Simulation summary

1. wurtzite CdTe (10-10) surface (space group P63mc, no. 186), 15.9 Å thick film: RPBE+D3 computed smallest direct gap 1.288 eV [measured: CdTe (P63mc): band gap 1.47 eV (film, UV-Vis absorption)]
2. ordered Si0.5Ge0.5 (space group P-3m1, no. 164): HSE computed smallest direct gap 0.677 eV
3. InGaPAs (space group Pm, no. 6): WC computed smallest direct gap 0.339 eV
4. Al3PAs2 (space group I-4m2), (100) surface, 6.0 Å film: HSE06@PBE computed smallest direct gap 1.211 eV
5. PbSiC2 (space group R3m, no. 160): HSE06@PBE computed smallest direct gap 1.480 eV
6. AlBN2, (11-20) film, about 7 Å thick (on the ordered crystal's own axes): r²SCAN computed smallest direct gap 2.903 eV
7. ε-GaTe (space group P-6m2, no. 187), sheet, N = 3 layers: HSE06@PBE computed smallest direct gap 1.573 eV [measured: GaTe (P63/mmc): smallest direct gap 1.45 eV (film, optical transmission)]
8. SiO2 (110) surface (space group C2221, no. 20), 13.1 Å thick film: GGA-PBEsol computed smallest direct gap 2.117 eV [measured: bulk SiO2 (P42/mnm): optical gap 8.75 eV (single crystal, 290 K, optical absorption threshold)]
9. lead cadmium telluride (PbCdTe2) (space group R3m, no. 160), sheet, 1-layer-thick film: PBE0@PBE computed smallest direct gap 2.345 eV
10. In2Si2O7 (110) surface (space group C2/m, no. 12), 5.1 Å thick film: HSE06@PBE computed smallest direct gap 4.246 eV
11. Janus SnSSe: PBEsol+D3(BJ) computed smallest direct gap 1.069 eV
12. tin lead oxide (SnPb3O4) (space group I4mm, no. 107): r2SCAN+rVV10 computed smallest direct gap 2.210 eV
13. potassium aluminum molybdenum oxide (KAlMo2O8) (space group P-3m1, no. 164): GGA-PBEsol computed smallest direct gap 3.977 eV
14. ordered W0.5Mo0.5O3 (space group Pm, no. 6): r2SCAN+rVV10 computed smallest direct gap 2.620 eV
15. Sr2OS (11-20) surface (space group R-3m, no. 166), 7.8 Å thick film: PBE0@PBE computed smallest direct gap 3.955 eV
16. mercury phosphide (HgP4) (space group P21/c, no. 14), (010)-oriented surface, 13.0 Å thick film: PBE0@PBE computed smallest direct gap 1.737 eV